First-principles data

At the DFT (LDA) level, alpha-germanium selenide (Pnma, #62) (-0.5% strain applied along the [010] axis) shows a V/N of 21.7 Å^3/atom. Measurements on unstrained GeSe (Pnma) find a volume of 22.57 Å³/atom (diffraction).